r2SCAN+SOC gives Ta2WVC4 [Amm2, no. 38] a formation energy from the elements of -0.22 eV atom⁻¹.

PBE0 gives Sr3VPO8 [R3m, no. 160] a theoretical smallest direct gap of 6.501 eV.

PET-OMAD-S (machine-learned potential) predicts that L11 PtCu [R-3m] (+3% biaxial strain in the (11-20) plane) has a frequency of the lowest Γ-point optical mode (negative values denote imaginary frequencies) of 93.47 cm⁻¹.

HISS gives ZnGa6SnN8 [P-42m] a theoretical band-gap energy of 2.89 eV.

HSE06 gives Sc2Co [I4/mcm, no. 140] a theoretical band-gap energy of 0.00 eV.

CAM-B3LYP gives ordered In0.25Ga0.5Al0.25As [Pmm2, no. 25] a mean atomic volume of 24.0 A^3/atom.

MS-B86bl gives CdPdAu6 [I4/mmm, no. 139] (at 4 GPa) a mean atomic volume of 16.6 A^3/atom.

PBEsol gives ordered TiCuSiAs0.5P0.5 [P4mm, no. 99] a formation energy from the elements of -0.61 eV atom⁻¹.

sX-LDA predicts that ordered Ba0.5Sr0.25Ca0.25S [P2/m, no. 10] (+2.25% uniaxial strain along [100]) has a theoretical smallest direct gap of 2.562 eV, a strain energy E_s of 2.850 meV/atom and an axial stress under uniaxial loading (tensile positive) of 1.584 GPa.

PBEsol predicts that SrSc2S4 [I422] has a static dielectric constant ε_0 of 13.3.

r2SCAN-L gives CrPt [P4/mmm, no. 123] (remark: not the ground state) a N(E) within ~0.2 eV of E_F of 1.054 states/eV per atom, an average band velocity magnitude at E_F of 3.827 10⁵ m/s, a spin polarisation in the vicinity of the Fermi level of 35.05 % and a largest atomic spin magnetic moment of 1.149 Bohr magnetons. Experimentally, CrPt (CuAuI type, P4/mmm) has an ordered moment of 2.24 μB (for Cr, 300 K, atomically ordered).

optB86b-vdW gives YHfAs [P4/nmm, no. 129] a mean atomic volume of 21.7 A^3/atom.

LDA (VWN) gives Li3Zn [P4/mmm, no. 123] (remark: doubtful) an average band velocity magnitude at E_F of 6.028 10⁵ m/s.

r²SCAN predicts that ordered Cd0.4Hg0.6S0.6Se0.4 [Imm2, no. 44] has a unit cell dimension a of 4.257 Å, a lattice constant b of 4.260 Å, a cell length c of 29.91 Å, a mass per unit volume of 6.615 g/cm^3 and an avg. NN distance r_NN of 2.581 Å.

MACE-MPA-0 (machine-learned potential) gives HfGeO4 [C2221] a mean atomic volume of 25.3 A^3/atom. Measurements on HfGeO4 (I41/a) find a volume of 10.34 Å³/atom (diffraction).

r²SCAN predicts that TiInSn [Cmcm, no. 63] (remark: without LO-TO splitting) has a highest phonon wavenumber at q = 0 (without LO–TO splitting) of 234 cm⁻¹.

MACE-MPA-0 (machine-learned potential) gives ordered NbVGe0.5Si0.5 [P4mm, no. 99] a formation energy from the elements of -0.52 eV atom⁻¹.

B3LYP gives Y3NbO7 [Cmcm] a theoretical smallest direct gap of 4.834 eV.

r²SCAN gives SnO2 [Pnma, no. 62] (on the lattice of TiO2) (remark: without LO-TO splitting) a highest phonon wavenumber at q = 0 (without LO–TO splitting) of 846 cm⁻¹. In the lab, unstrained SnO2 (rutile, P42/mnm) shows a highest zone-centre phonon of 779.2 cm⁻¹ (powder, Raman).

PBEsol gives BaCaIr2N2 [P-4m2] (remark: doubtful) a phonon-limited resistivity along the c axis at room temperature of 57.06 micro-ohm cm and an electron mean free path at room temperature of 24.31 nm.

LDA+U predicts that MgLa2HfO6 [R-3, no. 148] has a conduction-band effective mass of 2.27 mₑ.

HSE06 predicts that ordered InP0.2Sb0.8 [R3m, no. 160] (+3% biaxial strain in the (0001) plane) has a strain energy E_s of 17.31 meV/atom and a mean in-plane normal stress in the tension-positive convention of 2.674 GPa.

r²SCAN gives BaCu2Ni [R3m, no. 160] (on the lattice of BaIr2Ni) a theoretical band-gap energy of 0.00 eV.

r²SCAN predicts that In4NAs3 [Amm2, no. 38] has a frequency of the lowest Γ-point optical mode (negative values denote imaginary frequencies) of 39.20 cm⁻¹.

SevenNet-l3i5 (machine-learned potential) predicts that MgTaAu2 [P4/mmm] has an elastic stiffness c44 of 26.85 GPa, an isotropic Poisson ratio (VRH) of 0.455, a polycrystalline longitudinal sound velocity of 3.427 km s⁻¹, a polycrystalline shear wave velocity of 0.983 km s⁻¹ and a Debye temperature from elastic constants of 127.8 K.

EAM (force field) predicts that Pt2Cu5Ni [I4/mmm, no. 139] (-1% biaxial strain in the (100) plane) has a mean atomic volume of 11.6 A^3/atom.

HSE06 predicts that Mg5ZnS2Te4 [P3m1, no. 156] (+2.4% biaxial strain in the (0001) plane, other dimensions held) has a theoretical smallest direct gap of 2.448 eV, a strain energy E_s of 10.01 meV/atom and a mean in-plane normal stress in the tension-positive convention of 2.188 GPa.

PET-OMAD-S (machine-learned potential) gives RhCu [P4/nmm] a Voigt–Reuss–Hill shear modulus of 105.1 GPa, a VRH Young's modulus of 270.5 GPa, an elastic stiffness c11 of 376.7 GPa, an elastic stiffness c12 of 116.3 GPa, an elastic stiffness c13 of 167.0 GPa and an elastic stiffness c33 of 263.9 GPa.

HISS predicts that YTa2Si2C [P4/mmm, no. 123] has a N(E) within ~0.2 eV of E_F of 0.360 states/eV per atom.

PBEsol predicts that Mg2Pd3Sb [P-3m1, no. 164] has a mean atomic volume of 16.3 A^3/atom.

SCAN+rVV10 predicts that Ba3Be3AsP2H3 [R3, no. 146] has a formation energy from the elements of -0.83 eV atom⁻¹.

HSE06 gives ordered PtAl0.25Ga0.75Ge [P-43m, no. 215] (-2% uniaxial strain along [001]) a N(E) within ~0.4 eV of E_F of 0.251 states/eV per atom, a strain energy E_s of 1.174 meV/atom and an axial stress under uniaxial loading (tensile positive) of -1.130 GPa.